{"formula": "Al8As7Sb", "sg": "R3", "xc": "MACE-MPA-0+D3(BJ) (machine-learned potential)", "remark": "without LO-TO splitting", "highest zone-center phonon frequency [cm⁻¹]": 323}
{"formula": "Pb₂CaS₃", "sg": "I4/mmm, tetragonal", "xc": "DFT (PBEsol)", "remark": "without LO-TO splitting", "highest zone-center phonon frequency [cm⁻¹]": 224}
{"formula": "SiO2", "sg": "Ia-3d", "case": "+0.75% biaxial strain in the (111) plane", "xc": "DFT (PBEsol)", "remark": "without LO-TO splitting", "highest zone-center phonon frequency [cm⁻¹]": 1185, "experiment": "unstrained SiO2 (P42/mnm): highest zone-centre phonon 966.2 cm⁻¹ (Raman)"}
{"formula": "C₁₈H₁₀Br₂N₂O₄", "sg": "P2₁/c, monoclinic", "case": "at 0.5 GPa", "xc": "r2SCAN+D3(BJ)", "remark": "doubtful: the cell's symmetry or starting geometry may have kept it from a lower structure; without LO-TO splitting", "highest zone-center phonon frequency [cm⁻¹]": 3218}
{"formula": "Cu₅MnP", "sg": "P4/mmm, tetragonal", "xc": "MACE-MPA-0 (machine-learned potential)", "remark": "without LO-TO splitting", "highest zone-center phonon frequency [cm⁻¹]": 283}
{"formula": "C₅H₁₀N₂O₆", "sg": "P2₁, monoclinic", "case": "at 4 GPa", "xc": "rVV10", "remark": "without LO-TO splitting", "highest zone-center phonon frequency [cm⁻¹]": 3533}
{"formula": "BiInSr₂O₂Te₃", "sg": "Cm, monoclinic", "xc": "SevenNet-l3i5 (machine-learned potential)", "remark": "without LO-TO splitting", "highest zone-center phonon frequency [cm⁻¹]": 516}
{"formula": "Au5Cu3", "sg": "I4mm", "xc": "PET-MAD-S 1.6 (machine-learned potential)", "remark": "without LO-TO splitting", "highest zone-center phonon frequency [cm⁻¹]": 190}
{"formula": "Ni₂CoSb₈", "sg": "P-1, triclinic", "xc": "DFT (PBEsol)", "remark": "without LO-TO splitting", "highest zone-center phonon frequency [cm⁻¹]": 269}
{"formula": "CrNi5", "sg": "P4/mmm", "xc": "MACE-MPA-0 (machine-learned potential)", "remark": "without LO-TO splitting", "highest zone-center phonon frequency [cm⁻¹]": 267}
{"formula": "Li3NiO2", "sg": "P42/mnm", "xc": "SevenNet-0 (machine-learned potential)", "remark": "without LO-TO splitting", "highest zone-center phonon frequency [cm⁻¹]": 1037}
{"formula": "C₇H₁₃Cl₂N", "sg": "P2₁2₁2₁, orthorhombic", "case": "at 0.5 GPa", "xc": "HSE06+D3(BJ)", "remark": "doubtful: the cell isn't fully relaxed; without LO-TO splitting", "highest zone-center phonon frequency [cm⁻¹]": 3172}